Crystal	Symmetry	System	Functional	Remark	Result	expt.
AgHgPTe4	Pc	-	PBEsol	-	incompressibility 40 GPa	-
Li2YLuS4	I-4m2	-	LDA	-	calculated electronic band gap 1.6 eV	-
ε-tantalum nitride	P-62m	-1.6% biaxial strain in the (0001) plane	r2SCAN	-	atomic volume 11 A^3/atom	unstrained TaN (P-62m): volume 11.34 Å³/atom (diffraction)
γ-cesium lead iodide	-	-1% biaxial strain in the (001) plane	MACE-MPA-0 (machine-learned potential)	-	frequency of the lowest Γ-point optical mode (negative values denote imaginary frequencies) 14.86 1/cm	-
TiGa	Cmcm	-	WC	doubtful: it includes the strain energy of another functional's geometry	total energy with respect to the P4/mmm structure 40.13 meV per atom	-
AgInSe2	Pmn21	-	LDA	-	density of states within about 0.4 eV of the Fermi energy 0.105 states/eV per atom	-
wurtzite gallium arsenide	P6_3mc	+2.25% shear strain between [0001] and [11-20]	HSE06	-	calculated electronic band gap 1.3 eV	unstrained GaAs (phase not stated): band gap 1.42 eV (298 K, direct, intrinsic)
SnCdSe2	P6_3mc	on the lattice of SnZnSe2	HSE06	-	calculated smallest direct gap 1.823 eV	-